{"compound": "Ca3BrCl5", "space_group": "Amm2", "method": "PET-OMat-S (machine-learned potential)", "bulk modulus B0 [GPa]": 29}
{"compound": "N2Se3O", "space_group": "Cc, #9", "method": "r²SCAN+D3(BJ)", "calculated minimum direct band gap [eV]": 1.821}
{"compound": "BeMg4Se5", "space_group": "I-4, #82", "method": "MACE-MPA-0 (machine-learned potential)", "remark": "without LO-TO splitting", "maximum zone-center phonon frequency (no LO-TO splitting) [cm⁻¹]": 439}
{"compound": "ScAu2Si2", "space_group": "I4/mmm, #139", "method": "optPBE-vdW", "lowest optical phonon frequency at Γ (imaginary shown as negative) [cm⁻¹]": 22.70}
{"compound": "CdZn3W4O16", "space_group": "P2, #3", "system": "on the lattice of MgZn3W4O16", "method": "HSE", "calculated bandgap energy [eV]": 4.38}
{"compound": "Sn4S5O", "space_group": "Cm, #8", "method": "rVV10", "average volume per atom [Å3/atom]": 24.9}
{"compound": "NbCo2Ti", "space_group": "Fm-3m, #225", "method": "HSE", "near-Fermi-level density of states (DOS, window half-width ≈ 0.2 eV) [states/eV per atom]": 0.572, "spin polarization near the Fermi level [%]": 73.73, "arithmetic mean of the Voigt and Reuss shear moduli [GPa]": 85.82, "Hill-averaged Young's modulus [GPa]": 219.8, "elastic constant C11 [GPa]": 257.7, "elastic constant C12 [GPa]": 121.9}
{"compound": "Hf3NbNi2", "space_group": "Fmm2", "method": "PET-OMat-S (machine-learned potential)", "lowest optical phonon frequency at Γ (imaginary shown as negative) [cm⁻¹]": 87.28}
{"compound": "InVO4", "space_group": "Cmcm", "system": "+0.75% shear strain between [010] and [001]", "method": "PET-OMat-S (machine-learned potential)", "lowest optical phonon frequency at Γ (imaginary shown as negative) [cm⁻¹]": 100.1}
{"compound": "Mg9InSi2", "space_group": "P4/mmm", "method": "HSE", "near-Fermi-level density of states (DOS, window half-width ≈ 0.4 eV) [states/eV per atom]": 0.309}
{"compound": "KRbCdZn2Se4", "space_group": "Cm", "method": "r²SCAN", "lowest optical phonon frequency at Γ (imaginary shown as negative) [cm⁻¹]": 34.63, "mean high-frequency relative permittivity": 5.055, "long-wavelength index of refraction (isotropic average)": 2.248}
{"compound": "K4H3F", "space_group": "I4/mmm, #139", "system": "at 1.5 GPa", "method": "HSE06+BSE", "lowest direct exciton binding energy [eV]": 0.984, "lowest optically allowed excitonic transition energy [eV]": 3.829, "BSE refractive index at 589 nm": 1.852}
{"compound": "InGaBP3", "space_group": "P3m1, #156", "system": "+1% biaxial strain in the (0001) plane", "method": "MACE-MPA-0 (machine-learned potential)", "average volume per atom [Å3/atom]": 19.7}
{"compound": "SrBe2PAs", "space_group": "I4mm", "method": "WC+SOC", "direction-averaged hole mass mh (harmonic mean) [m₀]": 0.171}
{"compound": "Pb4SiGe3", "space_group": "Pmm2, #25", "method": "SevenNet-l3i5 (machine-learned potential)", "remark": "doubtful: it relaxed to a cell whose proportions differ from the given one's by over 8%", "average volume per atom [Å3/atom]": 31.3}
{"compound": "CaAuB", "space_group": "P-6m2", "method": "HSE", "remark": "doubtful: it includes the strain energy of another functional's geometry", "formation energy per atom [eV per atom]": -0.01}
{"compound": "FeWF6", "space_group": "Fm-3m, #225", "method": "r²SCAN", "remark": "doubtful: the run may have ended in a false, metastable or unconverged electronic or spin state", "lowest optical phonon frequency at Γ (imaginary shown as negative) [cm⁻¹]": -856.3}
{"compound": "Mg3Y2Sc", "space_group": "P4/mmm, #123", "method": "r²SCAN", "near-Fermi-level density of states (DOS, window half-width ≈ 0.2 eV) [states/eV per atom]": 1.121, "arithmetic mean of the Voigt and Reuss shear moduli [GPa]": 28.08, "Hill-averaged Young's modulus [GPa]": 70.02, "elastic constant C11 [GPa]": 61.63, "elastic constant C12 [GPa]": 37.27, "elastic constant C13 [GPa]": 38.48}
{"compound": "Na2Mg2AsSb", "space_group": "P4mm, #99", "method": "GGA-PBEsol", "direction-averaged hole mass mh (harmonic mean) [m₀]": 0.432, "arithmetic mean of the Voigt and Reuss shear moduli [GPa]": 18.35, "Hill-averaged Young's modulus [GPa]": 46.11, "elastic constant C11 [GPa]": 70.85, "elastic constant C12 [GPa]": 6.64}
{"compound": "TaRhPt", "space_group": "P63/mmc, #194", "method": "HSE", "average volume per atom [Å3/atom]": 15.6}
{"compound": "Na2SnGeI6", "space_group": "R3, #146", "method": "GGA-PBEsol", "formation energy per atom [eV per atom]": -0.91}
{"compound": "calcite-type zinc carbonate", "system": "at 6 GPa", "method": "r²SCAN", "remark": "without LO-TO splitting", "maximum zone-center phonon frequency (no LO-TO splitting) [cm⁻¹]": 1444, "measured": "ZnCO3 (R-3c) at ambient pressure: highest zone-centre phonon = 1408 cm⁻¹ (powder, Raman)"}
{"compound": "Mg2Cd2SSe3", "space_group": "P3m1, #156", "method": "HISS", "lowest optical phonon frequency at Γ (imaginary shown as negative) [cm⁻¹]": 34.59}
{"compound": "GaAl2N3", "space_group": "P3m1, #156", "system": "at 4.5 GPa", "method": "GGA-PBEsol", "average volume per atom [Å3/atom]": 10.5}